crystal, space group, case, measured, theory, remark, volume per atom [A^3/atom]
TiSiC2, P63mc, -, -, MACE-MPA-0 (machine-learned potential), -, 11.6
tetragonal TiHfCN, "P4/mmm, no. 123", under uniaxial strain of +0.8% in the [001] direction, -, DFT-PBEsol, -, 10.9
rhombohedral Nb-W-Mo compound Nb2WMo2, "R-3m, no. 166", (0001) plane strained biaxially by -3%, -, DFT-r2SCAN, -, 16.2
tetragonal Ho-Cr-Al compound HoCr4Al8, "I4/mmm, no. 139", -, -, DFT-PBE, -, 15.4
hexagonal TaVN2 (tantalum vanadium nitride), "P-6, no. 174", -, -, SevenNet-0 (machine-learned potential), -, 10.6
Cs2AuInBr6, P4/mmm, -, -, SevenNet-l3i5 (machine-learned potential), -, 35.7
zinc-blende gallium antimonide, "F-43m, no. 216", -, -, PBE+D3, -, 29.7
CrTiZrN3, Imm2, +0.5% biaxial strain in the (001) plane, -, MACE-MPA-0 (machine-learned potential), -, 10.2
tetragonal distrontium iridium tetroxide, "I4/mmm, no. 139", -, Sr2IrO4 (I41/acd): volume 13.89 Å³/atom (diffraction), PET-OMat-S (machine-learned potential), -, 14.2
trigonal VPtSSe3, "P3m1, no. 156", -, -, PBE+D3(BJ), -, 19.4
InGaAl2N4, I-4, +2.4% uniaxial strain along [100], -, PET-MAD-S 1.6 (machine-learned potential), -, 11.9
orthorhombic lead zirconium oxide, "Amm2, no. 38", -, volume 14.36 Å³/atom (diffraction), DFT-PBE, -, 15.0
CaMgCuO3, Imm2, -, -, DFT-PBEsol, -, 11.1
tetragonal CdSbScS4, "I-4, no. 82", -, -, PET-OMAD-S (machine-learned potential), -, 26.4
Pb2STe, R-3m, -, -, PET-OMAD-S (machine-learned potential), -, 29.4
SnGe2Si3N8, C2, +1% biaxial strain in the (001) plane, -, SevenNet-l3i5 (machine-learned potential), -, 11.5
rhombohedral InNbCGe, "R3m, no. 160", -, -, DFT-PBE, -, 19.6
tetragonal ordered Co2Sb0.75As0.25, "P4mm, no. 99", NM calculation, -, DFT-PBEsol, doubtful, 13.3
monoclinic BiSb3Se6, "Cm, no. 8", -, -, PBE+D3, -, 27.8
gamma-titanium monohydride, "P42/mmc, no. 131", -, -, DFT-PBE, -, 10.0
La4Se3O4, Amm2, -, "volume 21.02 Å³/atom (298 K, diffraction)", MACE-MPA-0 (machine-learned potential), -, 21.1
Sr4ZrTi3O12, Pmmm, -0.5% biaxial strain in the (010) plane, -, DFT-PBEsol, -, 12.3
TiSn3Se8, P2/m, +0.75% biaxial strain in the (100) plane, -, vdW-DF2, doubtful: it relaxed to a cell whose proportions differ from the given one's by over 8%, 28.8
monoclinic ordered SnS1.5Se0.5, "Cm, no. 8", (100) plane strained biaxially by -1.5%, -, PBE+D3(BJ), -, 23.0